{"formula": "monoclinic GaMnBaF7", "sg": "C2/c", "xc": "r2SCAN+U", "maximum magnetic moment on an individual atom [μB]": 4.24, "μ_0M_s [T]": 0.00, "lowest energy among non-FM spin configurations, referenced to FM [meV per magnetic atom]": -6}
{"formula": "orthorhombic CrRb2Se3", "sg": "Cmcm", "xc": "r2SCAN+U", "maximum magnetic moment on an individual atom [μB]": 2.60, "μ_0M_s [T]": 0.12, "magnitude of the spin polarization at the Fermi level [%]": 99, "lowest energy among non-FM spin configurations, referenced to FM [meV per magnetic atom]": 19}
{"formula": "hexagonal MnEr6Te2", "sg": "P-62m", "xc": "r2SCAN meta-GGA", "remark": "4f moments left out", "maximum magnetic moment on an individual atom [μB]": 3.38, "μ_0M_s [T]": 0.05, "magnitude of the spin polarization at the Fermi level [%]": 23, "lowest energy among non-FM spin configurations, referenced to FM [meV per magnetic atom]": 42}
{"formula": "monoclinic Mn3Ca2O8", "sg": "C2/m", "xc": "r2SCAN+U", "remark": "the magnetic order is undecided", "maximum magnetic moment on an individual atom [μB]": 2.64, "μ_0M_s [T]": 0.70, "lowest energy among non-FM spin configurations, referenced to FM [meV per magnetic atom]": 0.0, "measured": "ordered moment = 2 μB (for Mn, 4 K, neutron powder diffraction)"}
{"formula": "cubic manganese mononitride", "sg": "F-43m", "xc": "r2SCAN+rVV10", "maximum magnetic moment on an individual atom [μB]": 2.80, "μ_0M_s [T]": 0.00, "magnitude of the spin polarization at the Fermi level [%]": 0.00, "lowest energy among non-FM spin configurations, referenced to FM [meV per magnetic atom]": -150, "measured": "MnN (θ, tetragonally distorted rocksalt, I4/mmm): ordered moment = 3.3 μB (for Mn, 298 K, neutron powder diffraction)"}
{"formula": "orthorhombic NiFe2", "sg": "Cmcm", "xc": "r2SCAN meta-GGA", "maximum magnetic moment on an individual atom [μB]": 3.05, "μ_0M_s [T]": 2.20, "magnitude of the spin polarization at the Fermi level [%]": 34, "lowest energy among non-FM spin configurations, referenced to FM [meV per magnetic atom]": 97}
{"formula": "hexagonal Fe3Ti2Si", "sg": "P6_3/mmc", "xc": "r2SCAN meta-GGA", "maximum magnetic moment on an individual atom [μB]": 2.14, "μ_0M_s [T]": 0.61, "magnitude of the spin polarization at the Fermi level [%]": 34}
{"formula": "vanadium(IV) oxide(M1)", "xc": "r2SCAN+U", "maximum magnetic moment on an individual atom [μB]": 0.82, "μ_0M_s [T]": 0.39, "lowest energy among non-FM spin configurations, referenced to FM [meV per magnetic atom]": 17}
{"formula": "Mn5Co6Ga", "sg": "P-3m1", "xc": "r2SCAN meta-GGA", "maximum magnetic moment on an individual atom [μB]": 3.14, "μ_0M_s [T]": 0.00, "magnitude of the spin polarization at the Fermi level [%]": 0.00, "lowest energy among non-FM spin configurations, referenced to FM [meV per magnetic atom]": -4}
{"formula": "orthorhombic ZnCo2Zr2", "sg": "Immm", "xc": "r2SCAN meta-GGA", "maximum magnetic moment on an individual atom [μB]": 0.93, "μ_0M_s [T]": 0.00, "magnitude of the spin polarization at the Fermi level [%]": 0.00, "lowest energy among non-FM spin configurations, referenced to FM [meV per magnetic atom]": -7}
{"formula": "tetragonal Fe4NaB4", "sg": "P4_2/n", "xc": "r2SCAN meta-GGA", "maximum magnetic moment on an individual atom [μB]": 1.86, "μ_0M_s [T]": 0.00, "magnitude of the spin polarization at the Fermi level [%]": 0.00, "lowest energy among non-FM spin configurations, referenced to FM [meV per magnetic atom]": -17}
{"formula": "trigonal Mn2RaSb2", "sg": "P-3m1", "xc": "r2SCAN meta-GGA", "maximum magnetic moment on an individual atom [μB]": 4.30, "μ_0M_s [T]": 0.00, "lowest energy among non-FM spin configurations, referenced to FM [meV per magnetic atom]": -187}
{"formula": "FeUO4", "sg": "Pbcn", "xc": "r2SCAN meta-GGA", "maximum magnetic moment on an individual atom [μB]": 3.89, "μ_0M_s [T]": 0.00, "lowest energy among non-FM spin configurations, referenced to FM [meV per magnetic atom]": -3}
{"formula": "Ti4C3Bi", "sg": "R-3m", "xc": "r2SCAN meta-GGA", "remark": "the magnetic order is undecided", "maximum magnetic moment on an individual atom [μB]": 0.26, "μ_0M_s [T]": 0.00, "magnitude of the spin polarization at the Fermi level [%]": 0.00, "lowest energy among non-FM spin configurations, referenced to FM [meV per magnetic atom]": -1}
{"formula": "gamma′-Ni3Al", "sg": "Pm-3m", "xc": "revTPSS", "maximum magnetic moment on an individual atom [μB]": 0.30, "μ_0M_s [T]": 0.22, "magnitude of the spin polarization at the Fermi level [%]": 63, "lowest energy among non-FM spin configurations, referenced to FM [meV per magnetic atom]": 12, "measured": "ordered moment = 0.075 μB (cubic Cu3Au type (L1_2), for Ni, magnetisation), net moment = 0.0563 μB/atom (at a low temperature)"}
{"formula": "Mn6Ni16P7", "sg": "Fm-3m", "xc": "r2SCAN meta-GGA", "maximum magnetic moment on an individual atom [μB]": 3.81, "μ_0M_s [T]": 0.00, "magnitude of the spin polarization at the Fermi level [%]": 0.00, "lowest energy among non-FM spin configurations, referenced to FM [meV per magnetic atom]": -9}
{"formula": "tetragonal Fe3LaBa2O9", "sg": "P4/mmm", "xc": "r2SCAN meta-GGA", "maximum magnetic moment on an individual atom [μB]": 3.56, "μ_0M_s [T]": 0.24, "magnitude of the spin polarization at the Fermi level [%]": 29, "lowest energy among non-FM spin configurations, referenced to FM [meV per magnetic atom]": -37}
{"formula": "cubic Co21Ge2B6", "sg": "Fm-3m", "xc": "r2SCAN meta-GGA", "maximum magnetic moment on an individual atom [μB]": 2.09, "μ_0M_s [T]": 1.03, "magnitude of the spin polarization at the Fermi level [%]": 48, "lowest energy among non-FM spin configurations, referenced to FM [meV per magnetic atom]": 26, "measured": "saturation moment per atom = 0.406 μB (tau (Cr23C6 type), per Co atom, extrapolated to 0 K and infinite field)"}
{"formula": "Mn3Ni", "sg": "P63/mmc", "xc": "r2SCAN meta-GGA", "maximum magnetic moment on an individual atom [μB]": 3.70, "μ_0M_s [T]": 0.80, "magnitude of the spin polarization at the Fermi level [%]": 39, "lowest energy among non-FM spin configurations, referenced to FM [meV per magnetic atom]": -199}
{"formula": "tetragonal V2O5P", "sg": "I4_1/amd", "xc": "r2SCAN meta-GGA", "maximum magnetic moment on an individual atom [μB]": 1.91, "μ_0M_s [T]": 0.65, "magnitude of the spin polarization at the Fermi level [%]": 100, "lowest energy among non-FM spin configurations, referenced to FM [meV per magnetic atom]": 8, "measured": "V2O5P (C2/c): ordered moment = 1.4 μB (single crystal, for V, 4 K, single-crystal neutron diffraction); VP0.5O2.5 (alloy, C2/c): saturation moment per atom = 0.0675 μB (2 K, magnetisation)"}
{"formula": "orthorhombic Ti4FeMgO10", "sg": "Amm2", "xc": "r2SCAN+U", "maximum magnetic moment on an individual atom [μB]": 3.40, "μ_0M_s [T]": 0.00, "lowest energy among non-FM spin configurations, referenced to FM [meV per magnetic atom]": -12}
{"formula": "hexagonal SnZnTi6", "sg": "P-6m2", "xc": "r2SCAN meta-GGA", "maximum magnetic moment on an individual atom [μB]": 0.39, "μ_0M_s [T]": 0.01, "magnitude of the spin polarization at the Fermi level [%]": 4}
{"formula": "triclinic Co13Fe2", "sg": "P-1", "xc": "r2SCAN meta-GGA", "maximum magnetic moment on an individual atom [μB]": 2.91, "μ_0M_s [T]": 2.08, "magnitude of the spin polarization at the Fermi level [%]": 61, "lowest energy among non-FM spin configurations, referenced to FM [meV per magnetic atom]": 81}
{"formula": "tetragonal titanium monophosphide", "sg": "I4_1md", "xc": "r2SCAN meta-GGA", "remark": "the magnetic order is undecided", "maximum magnetic moment on an individual atom [μB]": 0.49, "μ_0M_s [T]": 0.28, "magnitude of the spin polarization at the Fermi level [%]": 9, "lowest energy among non-FM spin configurations, referenced to FM [meV per magnetic atom]": 1.6}